Calculated properties

Crystal & Symmetry & Case & Theory & Remark & Result & experiment \\
\hline
Mn-Fe compound Mn$_{2}$Fe$_{5}$ & R-3m, No. 166 & [0001] axis strained uniaxially by +4.5% & GGA-PBE & doubtful & DOS near E$_{F}$ (about ±0.2 eV) 1.840 states/eV per atom; E(ε) − E(0) 31.53 meV per atom; uniaxial normal stress (compression negative) 20.63 GPa & - \\
Si$_{2}$CGe & I-42d, No. 122 & (100)-plane biaxial strain: +1.5% & r2SCAN meta-GGA & - & lowest Γ-point phonon frequency excluding acoustic modes (imaginary reported as negative) 163.7 cm^-1 & - \\
lithium iron vanadium oxide LiFeVO$_{4}$ & Cmcm, No. 63 & - & PBE+U & - & formation energy from the elements -2.2 eV/atom & - \\
ordered W$_{0.5}$Mo$_{0.5}$S$_{2}$ & Pm, No. 6 & (001)-plane biaxial strain: +1% & GW (G₀W₀@PBE) & - & calculated band-gap energy 1.2 eV & unstrained W0.5Mo0.5S2 (alloy, P63/mmc): band gap 1.4 eV (photoluminescence at ambient conditions) \\
KCuCl2 & P4/mmm & on the lattice of AgCuCl2 & B3LYP & - & calculated lowest direct bandgap 3.788 eV & - \\
manganese tungsten antimonide Mn$_{3}$WSb$_{4}$ & P2/m, No. 10 & - & GGA-PBEsol & - & density 9.153 g/cc; mean nearest-neighbour distance 2.666 Å; lattice parameter a 5.403 Å; unit-cell parameter b 3.745 Å; c-axis length 7.494 Å; ∠(a, c) of the conventional cell 90.19 ° & - \\
cesium rubidium tin bromide CsRbSn$_{2}$Br$_{6}$ & P4/mmm, No. 123 & - & r2SCAN meta-GGA & - & atomic volume 40 Å³ per atom & - \\
ordered W$_{0.75}$Mo$_{0.25}$Se$_{2}$ & Imm2, No. 44 & (001)-plane biaxial strain: +1% & CHGNet 0.3.0+D3(BJ) (machine-learned potential) & - & E(ε) − E(0) 1.275 meV per atom; mean biaxial stress (tension positive) 1.003 GPa & - \\
niobium molybdenum sulfide NbMoS$_{4}$ & P-6m2, No. 187 & (0001)-plane biaxial strain: +1% & GFN1-xTB (tight binding) & - & atomic volume 17 Å³ per atom & - \\
Zr-Al-In-Sn compound Zr$_{10}$AlIn$_{6}$Sn & P-31m, No. 162 & at the lattice parameters of Zr$_{10}$AlPb$_{6}$Sn & r2SCAN meta-GGA & - & DOS near E$_{F}$ (about ±0.4 eV) 0.920 states/eV per atom & - \\
ordered AlP$_{0.5}$As$_{0.5}$ & Cm, No. 8 & - & rSCAN & doubtful & electron effective mass m* 0.32 m_0 & - \\
vacancy-ordered double perovskite Cs$_{2}$SnCl$_{6}$ & - & (001)-plane biaxial strain: +1.2% & vdW-DF-cx & - & calculated lowest direct bandgap 2.184 eV & unstrained Cs2SnCl6 (Fm-3m): optical gap 4.89 eV (powder, diffuse reflectance) \\
K2LiVS4 & Fddd & +2% biaxial strain in the (001) plane, other dimensions held & DFT-LDA & - & electron effective mass m* 1.44 m_0 & - \\
PbMgSeTe & P3m1 & at 3 GPa & revTPSS & - & hole conductivity effective mass (directional harmonic mean) 0.432 m_0 & - \\
SnGeSb$_{4}$Te$_{8}$ & P2/m, No. 10 & - & r2SCAN meta-GGA & - & atomic volume 31 Å³ per atom & - \\
NbMo$_{3}$C$_{2}$N$_{2}$ & P3m1, No. 156 & [11-20] axis strained uniaxially by +1.6% & MACE-MPA-0 (machine-learned potential) & - & atomic volume 11 Å³ per atom & - \\
WMoS$_{2}$Se$_{2}$ & Pm, No. 6 & (001)-plane biaxial strain: -1% & HSE06 hybrid DFT & - & calculated band-gap energy 1.2 eV & WMoS2Se2 (alloy, P63/mmc): optical gap 1.74 eV (nanostructure, UV-Vis absorbance) \\
HfSeTe & C2/m & - & PBE+D3(BJ) & - & Fermi-level density of states 0.137 states/eV per atom & - \\
Si3C & R3m & -3% uniaxial strain along [0001] & Tersoff (force field) & - & lowest Γ-point phonon frequency excluding acoustic modes (imaginary reported as negative) 225.8 cm^-1 & - \\
Gd2Pd2Sn & P4/mbm & - & PBE+U & - & formation energy from the elements -0.9 eV/atom & - \\
ordered Ta$_{0.5}$Nb$_{0.5}$P & P-6m2, No. 187 & - & r2SCAN meta-GGA & - & lattice parameter a 3.325 Å; c-axis length 6.642 Å; density 8.767 g/cc; mean nearest-neighbour distance 2.537 Å; shortest bond length from P to its first coordination sphere 2.536 Å; longest P bond length in the first coordination shell 2.541 Å & - \\
3R-WS2 & R3m & +2.4% shear strain between [1-100] and [0001] & GFN1-xTB (tight binding) & - & E(ε) − E(0) 0.480 meV per atom; σ$_{shear}$ 0.386 GPa & - \\
ordered InP$_{0.75}$As$_{0.25}$ & Pm, No. 6 & - & r2SCAN meta-GGA & - & atomic volume 26 Å³ per atom & - \\
strontium lead hafnium oxide SrPbHf$_{2}$O$_{6}$ & Fm-3m, No. 225 & - & SevenNet-l3i5 (machine-learned potential) & - & shear modulus (VRH average) 89.39 GPa; Young's modulus (Voigt–Reuss–Hill average) 227.0 GPa; single-crystal elastic constant C11 327.9 GPa; single-crystal elastic constant C12 82.80 GPa; single-crystal elastic constant C44 72.23 GPa; ν$_{H}$ 0.270 & - \\